We ran DFT-LDA on ZrTi2SnSe8 (space group P2) and found that its calculated band-gap energy is 0.0 eV.

When P substituting for C (site 5 of 6) in HfTa2Nb3C6 (space group P3m1) (1 in 24) is calculated with DFT (PBEsol) (remark: doubtful), the energy of substitution is 1.2 eV.

When a neutral vacancy on the Cu sublattice (VCu) in trigonal Zr3PtCu2Al3 (space group P31m, trigonal) (27-site supercell) is calculated with r2SCAN+SOC, the near-Fermi-level density of states (DOS, window half-width ≈ 0.4 eV) is 0.564 states/eV per atom.

We ran r2SCAN meta-GGA on orthorhombic CuHg2AlTe4 (space group Pmn2_1, orthorhombic) and found that its formation energy per atom is -0.3 eV atom⁻¹.

When the tetragonal Ta5Mo4Co(110) surface (space group P4/mmm, tetragonal) (4.5 Å slab) is calculated with MACE-MPA-0 (machine-learned potential), the surface energy σ is 2.4 J/m2.

We ran r2SCAN meta-GGA on a neutral P-on-I antisite (PI) in rhombohedral Ba2PI (space group R-3m, rhombohedral) (relative to the pure elements, supercell of 28 atoms) and found that its formation enthalpy is 4.3 eV.

We ran PET-OMat-S (machine-learned potential) on tetragonal Ta5VSi2 (space group P-4m2, tetragonal) and found that its volume per atom is 16 Å³ per atom.

We ran r2SCAN+D3(BJ) on a 2D form of pyrophyllite dehydroxylate (Al2Si4O11) (1 ML) and found that its conduction band minimum below the vacuum level is 2.1 eV.

When monoclinic BiTe2 (space group C2/m, monoclinic) is calculated with r2SCAN+rVV10, the volume per atom is 35 Å³ per atom.

When Mn incorporated on the Ag sublattice (MnAg) in rhombohedral silver indium selenide (AgInSe2) (space group R-3m, rhombohedral) (1/7 substitution) is calculated with DFT (PBEsol), the near-Fermi-level density of states (DOS, window half-width ≈ 0.4 eV) is 0.280 states/eV per atom, the spin polarization ratio near the Fermi energy is 15.73 %, the net μ_spin per cell is 4.704 μB and the maximum site-projected spin moment is 4.226 μB.

We ran DFT (PBEsol) on a (0001) film of TaAlSi (about 11 Å thick) and found that its near-Fermi-level density of states (DOS, window half-width ≈ 0.2 eV) is 0.508 states/eV per atom.

When Au incorporated on the Rh sublattice (AuRh) in cubic ZrRh3B (space group Pm-3m, cubic) (1/24 substitution) is calculated with HSE06 hybrid DFT, the calculated energy gap between occupied and unoccupied states is 0.000 eV.

We ran optPBE-vdW on orthorhombic Zr2CuAg3Si4 (space group C222, orthorhombic) and found that its calculated band-gap energy is 0.0 eV.

When a neutral vacancy on the In sublattice (VIn) (site 2 of 3) in monoclinic Pd6CuIn5 (space group C2/m, monoclinic) (relative to the pure elements, supercell of 24 atoms) is calculated with r2SCAN meta-GGA (remark: doubtful), the formation enthalpy is 1.7 eV.

We ran DFT-LDA on the (11-20) surface of YNi4ZnSn2 (space group R-3m) (4.2 Å film) and found that its calculated band-gap energy is 0.0 eV.

We ran SevenNet-0+D3(BJ) (machine-learned potential) on cubic BaSrZrTiO6 (space group F-43m, cubic) and found that its modulus of rigidity (Hill average) is 87.82 GPa, its polycrystalline Young's modulus (Hill) is 223.7 GPa, its highest Γ-point phonon frequency of the simulation cell is 805.9 1/cm, its νH is 0.274, its longitudinal sound velocity vl (polycrystalline) is 7.082 km s⁻¹ and its transverse wave speed cT in a polycrystalline solid is 3.952 km s⁻¹.

When the tetragonal Y3Pd2(100) surface (space group P4/mbm, tetragonal) (3.8 Å slab) is calculated with optB88-vdW, the electron work function is 3.3 eV.

When face-centered cubic zirconium is calculated with r2SCAN meta-GGA, the unit-cell parameter a is 4.536 Å.

We ran HSE06 hybrid DFT on the rhombohedral Ca2LaZn2Ga2(11-20) surface (space group R-3m, rhombohedral) (8.8 Å slab) and found that its near-Fermi-level density of states (DOS, window half-width ≈ 0.2 eV) is 0.440 states/eV per atom.

We ran PBEsol+DMFT on the rhombohedral Nb2Co3Zn2(0001) surface (space group R-3m, rhombohedral) (6.3 Å slab) and found that its maximum long-time d-shell magnetic moment in the paramagnetic phase is 0.338 μB, its largest unscreened (instantaneous) d-shell local moment is 1.753 μB and its quasiparticle mass enhancement factor m*/mb is 1.330.

When Sc4Hf4BiAs3 (space group I4mm) is calculated with PET-OMAD-S (machine-learned potential), the transverse wave speed cT in a polycrystalline solid is 2.074 km s⁻¹ and the Debye temperature derived from elastic moduli is 253.0 K.

We ran r2SCAN meta-GGA on the orthorhombic Co3Pt3Ni2(100) surface (space group Immm, orthorhombic) (7.3 Å slab) and found that its near-Fermi-level density of states (DOS, window half-width ≈ 0.2 eV) is 0.975 states/eV per atom, its spin polarization ratio near the Fermi energy is -65.57 % and its maximum site-projected spin moment is 2.212 μB.

When the hexagonal Pd3In(0001) surface (space group P6_3/mmc, hexagonal) (6.8 Å slab) is calculated with rev-vdW-DF2 (remark: doubtful), the near-Fermi-level density of states (DOS, window half-width ≈ 0.2 eV) is 0.874 states/eV per atom.

We ran r2SCAN meta-GGA on P incorporated on the C sublattice (PC) in hexagonal ScZrSnC (space group P-6m2, hexagonal) (1/8 substitution) and found that its energy of substitution is -0.5 eV.

We ran DFT (PBEsol) on hexagonal Ti4NiGaN2 (space group P-6m2, hexagonal) and found that its formation energy per atom is -1.2 eV atom⁻¹.

We ran mTASK on In incorporated on the Al sublattice (InAl) (site 2 of 4) in trigonal NiCu5Al4 (space group P3m1, trigonal) (doped with 25% indium) (remark: doubtful) and found that its net μ_spin per cell is 0.685 μB and its maximum site-projected spin moment is 0.731 μB.

We ran evGW0@r2SCAN on K2TeBr6 (space group P21/c) and found that its calculated widest band gap in the vicinity of the Fermi level is 4.217 eV and its calculated energy gap between occupied and unoccupied states is 4.217 eV. In the lab, it shows an optical gap of 2.17 eV (optical).

We ran DFT (PBEsol) on triclinic BaAg2Bi2 (space group P-1, triclinic) and found that its near-Fermi-level density of states (DOS, window half-width ≈ 0.4 eV) is 0.330 states/eV per atom.

When a sheet of LiZnCl3 (space group Cmc21) (1 layer) is calculated with rVV10, the cleavage energy Ecl is 0.2 J/m2.

When the trigonal GaAl2N2P(11-20) surface (space group P3m1, trigonal) (6.7 Å slab) is calculated with DFT (PBEsol), the VBM depth below vacuum is 5.1 eV.

We ran HSE06 hybrid DFT on the trigonal Pd4Cu3Al2(10-10) surface (space group P-3m1, trigonal) (10.9 Å slab) (remark: doubtful) and found that its near-Fermi-level density of states (DOS, window half-width ≈ 0.2 eV) is 0.270 states/eV per atom.

We ran r2SCAN meta-GGA on monoclinic Sc3BiSe6 (space group P2_1/m, monoclinic) and found that its density ρ is 5.601 g/cc, its average distance from each atom to its closest neighbor is 2.728 Å, its unit-cell parameter a is 11.34 Å, its unit-cell parameter b is 3.981 Å, its lattice constant c is 11.41 Å and its β angle of the conventional unit cell is 109.8 degrees.